Calculated properties

formula	symmetry	case	experiment	theory	remark	result
Co4FeZn	C2/m, no. 12	-	-	r2SCAN meta-GGA	-	net magnetization 1.57 Bohr magnetons per atom
Co2GaGe	Fm-3m	+1.5% uniaxial strain along [111]	-	SCAN	-	computed energy band gap 0.00 eV
AsMnNaO4	I-4, no. 82	UUD spin structure	-	HSE06 hybrid DFT	-	largest local magnetic moment (spin contribution) 4.502 μ_B; ΔE vs. the calculation with initially parallel spins -1.835 meV per Mn atom
BaO5SrY2	P-1, no. 2	P-1-ordered, unlike-pair fraction 100%	-	SevenNet-l3i5+D3(BJ) (machine-learned potential)	-	shear sound speed (polycrystalline) 2.900 km s⁻¹; Debye temperature from elastic constants 377.0 K
FePd9Ti2	P4/mmm, no. 123	-	-	optB88-vdW	-	net magnetization 0.36 Bohr magnetons per atom
In3Ti4W	P4/mmm, no. 123	-	-	r2SCAN meta-GGA	doubtful: it includes the strain energy of another functional's geometry	E_f -0.19 eV atom⁻¹
BaLaMn2S5	P4/mmm, no. 123	ε_biax = +1.5% in the (001) plane, all other strains zero	-	vdW-DF-cx	-	N(E) within ~0.2 eV of EF 0.297 states/eV per atom; spin polarisation of the electronic states near the Fermi level 11.96 %; largest local magnetic moment (spin contribution) 3.940 μ_B
TiHfMn4	P-3m1	-	-	DFT (PBEsol)	-	lowest zone-center optical phonon frequency (negative if imaginary) 98.52 cm-1
Cu3In8Ir	Pm-3m, no. 221	-	-	PET-OMat-S (machine-learned potential)	-	E_f -0.06 eV atom⁻¹
Mg4Pb4SSe4Te3	P1, no. 1	-	-	MN12-SX	-	computed energy band gap 1.45 eV
InN6Sc5	P4/mmm, no. 123	(001)-plane biaxial strain: -3%	-	r2SCAN meta-GGA	-	out-of-plane strain ε⊥ for the (001) orientation 2.033 %
BeCd2S2Se	Imm2, no. 44	-	-	GLLB-SC	-	electron effective mass 0.20 m_0
FeNb2Se6	C2/m, no. 12	-	-	PBEsol+DMFT	-	maximum dynamically screened moment of a d shell in the paramagnetic state 2.281 μ_B; largest instantaneous d-shell moment m_inst 2.525 μ_B
CdPb3SnTe5	R3m, no. 160	-	-	r2SCAN meta-GGA	-	electron effective mass 0.13 m_0
NiPdRh4Ti2	Cmmm, no. 65	-	-	r2SCAN meta-GGA	-	computed energy band gap 0.00 eV
gamma-MnO2	C2/m, no. 12	-	MnO2 (P42/mnm): ordered moment = 2.34 μB (for Mn)	MS0	not the ground state	largest local magnetic moment (spin contribution) 2.743 μ_B
INiO6Rb	P312, no. 149	at 4.5 GPa	-	PBEsol+U	-	direction-averaged hole mass mh (harmonic mean) 3.902 m_0
Cs2PuO2Br4	C2/m	-	-	DFT (PBEsol)	-	average distance from the Br site to its first coordination shell 2.780 Å
Ga2NbTa2	P4/mbm, no. 127	-	-	r2SCAN meta-GGA	-	elastic stiffness coefficient c33 290.0 GPa; elastic stiffness coefficient c44 144.2 GPa; νH 0.253; vL (polycrystal) 5.373 km s⁻¹; shear sound speed (polycrystalline) 3.090 km s⁻¹; Debye temperature from elastic constants 401.0 K
Cs2O4U	I4/mmm, no. 139	(001)-plane biaxial strain: +0.75%	-	DFT (PBEsol)	-	lowest zone-center optical phonon frequency (negative if imaginary) 63.88 cm-1; mean electronic dielectric constant ε∞ 4.127; direction-averaged n(0) 2.031; Δn (ne − no) -0.234
1T-VS2	P-3m1	-	-	HSE06+D3(BJ)	-	computed energy band gap 0.00 eV
I2S2Zr	P-1, no. 2	-	-	HSE06+D3	-	maximum distance from Zr to its first-shell neighbors 3.363 Å
CZr2	P-3m1, no. 164	-	-	r2SCAN meta-GGA	-	cell volume per atom 17.5 A^3/atom
AsFrMn	P4/nmm, no. 129	-	-	DFT (PBEsol)	-	lowest zone-center optical phonon frequency (negative if imaginary) 36.35 cm-1
Hf2Sn	I4/mmm, no. 139	ε_biax = +3% in the (001) plane, all other strains zero	-	WC	-	Fermi-surface average of vF 3.352 10⁵ m/s
Ta3HfO8	I4/mmm	-	-	r2SCAN+D3(BJ)-ATM	-	computed energy band gap 0.00 eV
N6TaTiW4	P-6m2, no. 187	-	-	MACE-MPA-0 (machine-learned potential)	-	lowest zone-center optical phonon frequency (negative if imaginary) 46.77 cm-1
NbS2	P-6m2, no. 187	-	-	DFT-LDA	-	N(E) within ~0.2 eV of EF 0.901 states/eV per atom; Fermi-surface average of vF 2.362 10⁵ m/s
C4HfTi3	Cmmm, no. 65	(001)-plane biaxial strain: -3%	-	TM	-	cell volume per atom 10.2 A^3/atom
Mo2NbTa3	I4/mmm, no. 139	-	-	r2SCAN meta-GGA	-	cell volume per atom 17.1 A^3/atom
rhombohedral Lu6MoO12	R-3, no. 148	-	-	DFT-LDA	doubtful: it includes the strain energy of another functional's geometry	E_f -3.64 eV atom⁻¹
Ru7Ti2	Fmmm, no. 69	-	-	PET-OMat-S (machine-learned potential)	-	E_f -0.02 eV atom⁻¹